Calculated properties

According to HSE, a Sn-on-Si substitution (SnSi) in Sc₃SiTe₂ (space group C2/m, No. 12) (1 of 6 replaced) has a substitution energy of 0.5 eV.
According to HSE, a Cd-on-Ni substitution (CdNi) in B2 nickel monoaluminide (1 of 16 replaced) has a substitution energy of 2.6 eV.
According to rigid-ion Morse (force field), orthorhombic perovskite magnesium titanium trioxide has a volume of 10 Å³/atom. As measured, MgTiO3 (R-3) has a volume of 10.25 Å³/atom (diffraction).
At the GGA-PBEsol level, a B-on-Ge substitution (BGe) in NiZrGe half-Heusler (1 of 8 replaced) shows a substitution energy of 3.1 eV.